DFT results

monoclinic Cs2BaCd2Te4 (space group C2/m), (010) slab, 9.4-Å-thick slab by HSE12 => calculated smallest direct gap 2.013 eV
hexagonal ScHfZr6 (space group P-6m2), Mo_Zr center (site 1 of 2), 1/18 substitution by rev-vdW-DF2 => density of states within about 0.4 eV of the Fermi energy 1.082 states/eV per atom
tetragonal La5AgZn4 (space group P4/mmm) by PBEsol => wavenumber of the lowest-lying optical phonon at the Brillouin zone centre (negative if imaginary) 38.37 cm-1
tetragonal dilithium oxide (space group P42/mnm), N_O center, 1/8 substitution by SCAN => calculated HOMO-LUMO energy gap ΔE_HL 1.135 eV
orthorhombic Ru3Ir (space group Pmmn), (100) slab, 6.4-Å-thick slab by HSE06 => work function 5.31 eV
CaMg5Sn6, (010) film, about 14 Å thick ({110} on the underlying tetragonal axes), with Zn for the outermost Mg by PBEsol => average nearest-neighbor distance ⟨d_NN⟩ 3.021 Å, thickness between the outermost atoms 11.84 Å, shortest interatomic distance between a substituted site and the remainder of the film 2.910 Å
tetragonal Ti5CN4 (space group I4/mmm), (110) slab, 6.3-Å-thick slab by PET-MAD-S 1.6 (machine-learned potential) => surface energy 1.49 J/m^2
hexagonal ditungsten trinitride, 2D slab, layer count 3 by vdW-DF3-opt2 => work function 7.24 eV
NiAs-type cobalt monoantimonide (space group P63/mmc), (11-20) slab, 3.8-Å-thick slab by PBEsol+DMFT => calculated E_g 0.00 eV
triclinic bismuth orthoniobate, Sr_Bi center (6-fold site), doped with 25% strontium by HSE06 => calculated largest energy gap near the Fermi level 2.365 eV, calculated HOMO-LUMO energy gap ΔE_HL 0.831 eV, net spin magnetic moment per cell 1 Bohr magnetons, maximum spin magnetic moment on a single atom 0.198 Bohr magnetons; vs experiment: undoped BiNbO4 (P-1): band gap = 3.36 eV (powder, diffuse reflectance)
tetragonal Y4Ru3Rh (space group P4/mmm), Rh_Ru× center (site 1 of 3), 32-atom supercell by HSE06 => density of states within about 0.4 eV of the Fermi energy 0.455 states/eV per atom
rhombohedral MoCo3Si4 (space group R3) by PBEsol => density of states within about 0.4 eV of the Fermi energy 0.750 states/eV per atom
tetragonal NbVAl6 (space group P4/mmm), W_V center, 1/4 substitution by r2SCAN => density of states within about 0.4 eV of the Fermi energy 0.179 states/eV per atom
orthorhombic Zn8S5Se3 (space group Pmm2), Al_Zn center (site 4 of 5), 1/16 substitution by PBEsol => substitution energy E_sub 1.04 eV
Y6RuGa2 (space group P31m), neutral Ru-on-Ga antisite, 27-atom cell by HSEsol (remark: doubtful: the average over energy may be far from the value at the Fermi level itself, and can even change the other way) => density of states within about 0.4 eV of the Fermi energy 0.736 states/eV per atom
tetragonal tungsten hemiboride (space group I4/mcm), Zr_W center, 1/16 substitution by r2SCAN => cell length a 5.588 Å, c 4.791 Å, average nearest-neighbor distance at the 15-coordinate dopant site 2.810 Å, ΔV_atom/V_atom 1.647 %
tetragonal Sr5Au4Ge (space group P4/mmm), Ba_Sr center (site 3 of 3), 1/20 substitution by r2SCAN+D3(BJ) => substitution energy E_sub 0.10 eV
tetragonal TaNbW6 (space group P4/mmm) by r2SCAN+SOC => density of states within about 0.4 eV of the Fermi energy 0.376 states/eV per atom
orthorhombic RbCuMnTe2 (space group Imm2), Te_Mn× center, 30-atom supercell by PBEsol (remark: doubtful: it relaxed to a cell whose proportions differ from the given one's by over 8%) => net spin magnetic moment per cell 5.001 Bohr magnetons, maximum spin magnetic moment on a single atom 3.825 Bohr magnetons
CuGaSnSiO6 (space group R3) by MACE-MPA-0 (machine-learned potential) => Voigt–Reuss–Hill shear modulus 65.47 GPa, E_Hill 173.9 GPa, single-crystal elastic constant C11 334.3 GPa, single-crystal elastic constant C12 171.6 GPa, single-crystal elastic constant C13 87.43 GPa, single-crystal elastic constant C33 220.8 GPa
tetragonal La2Pt2Pd4B (space group I4/mmm) by r2SCAN => density of states within about 0.4 eV of the Fermi energy 0.331 states/eV per atom
Co2B (space group I4/mcm), Mn substituting for Co, 1 in 16 by r2SCAN (remark: doubtful) => substitution energy E_sub -0.39 eV
orthorhombic Li5ReN4 (space group Pmmn) by LDA => calculated smallest direct gap 2.858 eV
hexagonal perovskite Ba3LaRu2O9 by N12 => maximum spin magnetic moment on a single atom 0.942 Bohr magnetons; vs experiment: ordered moment = 1.3 μB (6-layer polytype, for Ru, 1.5 K, neutron powder diffraction)